Simulation summary

## LiAl$_{3}$P$_{2}$S$_{2}$ (space group Pmc2$_{1}$)
r²SCAN results
volume: 20.2 A^3/atom

## AlCrO$_{3}$ (space group C2/m)
r2SCAN+U results
ρ: 4.18 g/cm3
E$_{hull}$ (compound itself excluded from the hull): 23 meV atom⁻¹

## HgBrCl (space group Pnma)
r2SCAN+rVV10 results
ΔH$_{f}$: -0.68 eV/atom

## Mg$_{5}$NiMnO$_{8}$ (space group Immm)
r2SCAN+U results
calculated band gap: 0.00 eV

## cubic CsSnCl3 (space group Pm-3m)
DD-RSH-CAM with spin-orbit coupling results
calculated band gap: 1.19 eV
expt.: band gap 2.83 eV (cubic perovskite, powder, 300 K, UV-visible diffuse reflectance)

## CuMnVO$_{6}$ (space group P2$_{1}$/m)
r2SCAN+U results
remark: the magnetic order is undecided
net spin moment: 0.33 μB per atom

## Ti$_{3}$Nb$_{5}$ (space group Im$\bar{3}$m)
GGA-PBE results
net spin moment: 0.00 μB per atom

## Sr$_{2}$CuAlO$_{4}$ (space group P4/mmm)
a learned potential, harmonic, on a structure that the potential relaxed and DFT didn't results
lowest Γ-point optical phonon frequency from a machine-learned potential (negative if imaginary): 126 1/cm
highest Γ-point phonon frequency without LO-TO splitting (machine-learning potential): 699 1/cm
minimum phonon frequency over cell-doubling q-points with a machine-learned interatomic potential (negative values denote imaginary frequencies): -74 1/cm
largest imaginary phonon frequency from a machine-learning potential (given as negative, 0 if none): -74 1/cm
highest phonon wavenumber calculated with a machine-learning force field: 801 1/cm

## Tl$_{3}$TaS$_{4}$ (space group I$\bar{4}$3m)
LAK results
calculated minimum direct gap minus fundamental gap with the LAK functional: 0.01 eV

## KIr$_{4}$As$_{3}$ (space group P4/mmm), spin polarisation off
r²SCAN results
ΔH$_{f}$: -0.29 eV/atom

## NaCuSe (space group P4/nmm)
HSE results
volume: 19.1 A^3/atom
expt.: volume 19.11 Å³/atom (diffraction)

## FeCo$_{2}$Si$_{2}$ (space group C2/m)
r²SCAN results
ΔH$_{f}$: -0.37 eV/atom

## iron oxyhydroxide (FeO(OH)) (space group Pm)
r2SCAN+rVV10 results
net spin moment: 0.00 μB per atom

## CeHg3Cd2Zn (space group Fmm2)
GGA-PBE results
net spin moment: 0.00 μB per atom

## Cs$_{5}$Co$_{2}$O$_{7}$ (space group Fmm2)
r2SCAN+U results
ρ: 4.30 g/cm3

## K$_{2}$LiTi$_{3}$As$_{4}$ (space group C222)
r²SCAN results
volume: 25.2 A^3/atom

## CoFe2V3O8 (space group R-3m)
r²SCAN results
ρ: 5.14 g/cm3
E$_{hull}$ (compound itself excluded from the hull): 15 meV atom⁻¹
cohesive energy (E$_{coh}$): 5.75 eV/atom
DOS at the Fermi level: 0.33 per eV per atom

## HfRhSn (space group P$\bar{6}$2c)
GGA-PBE results
volume: 19.0 A^3/atom

## Ac$_{2}$CuO$_{4}$ (space group I4/mmm)
r²SCAN results
maximum local magnetic moment: 0.50 μB
magnetisation μ$_{0M}$: 0.00 T
energy gain of the FM state over the most stable alternative spin configuration: -92.8 meV per magnetic atom

## BaU2O7 (space group I41/amd)
r2SCAN+U results
ΔH$_{f}$: -3.32 eV/atom
expt.: formation enthalpy -3.3551 eV/atom (298.15 K, solution calorimetry)

## K$_{4}$Na$_{5}$Li$_{3}$Bi$_{4}$ (space group P$\bar{4}$3m)
GGA-PBE results
net spin moment: 0.00 μB per atom

## ScTi$_{2}$B$_{2}$N$_{2}$ (space group R$\bar{3}$m)
GGA-PBE results
bulk modulus B$_{0}$: 243 GPa

## LiGeP (space group P6$_{3}$mc)
HSE results
calculated lowest direct bandgap: 2.06 eV

## MnFeNi6 (space group P4/mmm)
r²SCAN results
ΔH$_{f}$: -0.18 eV/atom